PW91 gives a sheet of SnBiSbTe4 (two layers, parallel, Te over a deeper Te) a theoretical min. direct gap of 0.494 eV. DFT-r2SCAN gives a nanosheet of tin(IV) sulfide (2L, θ = 0°, S aligned over a deeper S atom) an EA of 5.20 eV. PET-MAD-S 1.6 (machine-learned potential) predicts that VSiC₂ (P6₃mc, #186) has a stiffness matrix element C44 of 74.04 GPa, a Γ-point frequency of the computational cell's topmost phonon branch of 783.8 1/cm, a Poisson's ratio ν_H in the Hill approximation of 0.316, a longitudinal acoustic velocity (polycrystalline average) of 9.325 km/s, a polycrystalline transverse sound velocity of 4.835 km/s and a Debye temperature (elastic) of 725.8 K. PET-MAD-S 1.6 (machine-learned potential) predicts that CuAgIn₅Sn (P4mm, #99) (2/2 superlattice) has an E_form of 0.05 eV per atom. HSEsol gives a nanosheet of tungsten disulphide (two monolayers in the same orientation, sulfur above sulfur) an EA of 3.72 eV. DFT-PBE gives Ta₃Nb₃As₂P₄ (Pmm2, #25) (2/2 superlattice) an E_form of -0.86 eV per atom. PBE+D3(BJ) predicts that a sheet of SnO2 (two layers, turned 180°, O over Sn) has a bilayer binding energy of 0.335 J m⁻². DFT (LDA) predicts that a nanosheet of Hf₂N₂IBr (remark: doubtful) has a valence band maximum below the vacuum level of 5.53 eV. DFT-HSE06 gives a nanosheet of bismuth(III) telluride (180°-twisted bilayer with Te directly above non-interfacial Te) (remark: doubtful) a valence band maximum below the vacuum level of 5.21 eV. DFT-r2SCAN predicts that a nanosheet of NbOS (2L, θ = 180°, O atop Nb) has a density of states within about 0.2 eV of the Fermi energy of 1.169 states/eV per atom. DFT-PBE gives Be₈Cu₂MgCd (P4̄m2, #115) (2/2 superlattice) a theoretical bandgap of 0.00 eV. DFT-PBE gives CuGaSeS (I2₁2₁2₁, #24) (1/1 superlattice) a density of 4.868 g/cm³, an avg. NN distance r_NN of 2.350 Å, a lattice parameter a of 5.494 Å, a lattice parameter b of 5.532 Å, a c-axis lattice parameter of 10.97 Å and an average distance from Se to its 4 nearest neighbors of 2.444 Å. revPBE gives Ta₄MoWCo₂ (P4/mmm, #123) (1/1 superlattice) a density of states within about 0.4 eV of the Fermi energy of 0.661 states/eV per atom, a spin polarization near the Fermi level of 30.02 % and a maximum local spin moment of 1.109 μB. DFT-PBE gives a nanosheet of hafnium diselenide (two monolayers in the same orientation, selenium above selenium) an EA of 5.03 eV. AM05 predicts that Ta2NbVC4 (P-6m2) (2 + 2 superlattice) has a density of states within about 0.4 eV of the Fermi energy of 0.806 states/eV per atom and a maximum local spin moment of 0.006 μB. PBE0 predicts that Sr2ZrTiO6 (Pmm2) has a theoretical bandgap of 4.81 eV. DFT-PBEsol gives cadmium germanium nitride (P3m1, #156) an average volume per atom of 13.4 Å³/atom. DFT-PBE predicts that Sr₂CuO₂Te (P4/mmm, #123) has an E_form of -1.75 eV per atom. rSCAN gives a nanosheet of CrPI (bilayer, 0° twist, P atop Cr) a density of states within about 0.2 eV of the Fermi energy of 0.443 states/eV per atom, a spin polarization near the Fermi level of 99.89 % and a maximum local spin moment of 2.607 μB. r2SCAN+D3(BJ) predicts that a nanosheet of cuprous iodide (bilayer, 0° twist, I atop Cu) has a bilayer binding energy of 0.270 J m⁻². DFT-r2SCAN gives A15 Nb3Sn (Pm-3n) (remark: doubtful) a density of states within about 0.4 eV of the Fermi energy of 1.027 states/eV per atom. DFT-PBEsol gives NiNbMo₂ (Fm3̄m, #225) a theoretical bandgap of 0.00 eV. DFT-PBE gives AlGaNP (Pm, #6) (2/2 superlattice) a density of 3.736 g/cm³, an avg. NN distance r_NN of 2.058 Å, a lattice parameter a of 7.135 Å, a lattice parameter b of 3.502 Å, a c-axis lattice parameter of 10.08 Å and a ∠(a, c) of the conventional cell of 90.84 deg. r2SCAN+rVV10 predicts that a nanosheet of Bi₂Te₂S (remark: doubtful: it includes the strain energy of another functional's geometry) has an E_form of -0.31 eV per atom. Experimentally, PdSi (Pnma) has a volume of 14.65 Å³/atom (diffraction). MACE-MPA-0 (machine-learned potential) predicts that orthorhombic palladium monosilicide has an average volume per atom of 14.7 Å³/atom. DFT-PBEsol predicts that SiGe (Pbcm) (2 + 2 superlattice) has an average volume per atom of 21.4 Å³/atom. revPBE gives RuPtNi₂Si₂Ge₂ (P1, #1) (2/2 superlattice) a theoretical bandgap of 0.00 eV. DFT-PBE predicts that B2NAs (R3m) has a density of states within about 0.4 eV of the Fermi energy of 0.049 states/eV per atom. DFT-PBE predicts that FeCoNi (I4mm, #107) (remark: doubtful: it includes the strain energy of another functional's geometry) has an E_form of 0.01 eV per atom. PBEsol+D3(BJ) predicts that Ga2Al2As3Sb (C2) (remark: doubtful: it includes the strain energy of another functional's geometry) has an E_form of -0.23 eV per atom. DFT-PBEsol gives α-chromium metal a density of states within about 0.4 eV of the Fermi energy of 0.740 states/eV per atom, a directionally averaged bare plasma frequency of 7.357 eV and a direction-averaged ρλ of 5.707 10⁻¹⁶ Ω m². MACE-MPA-0 (machine-learned potential) gives PdNiGeSi (Pm, #6) a G_H of 56.38 GPa and a polycrystalline Young's modulus (Hill) of 148.8 GPa.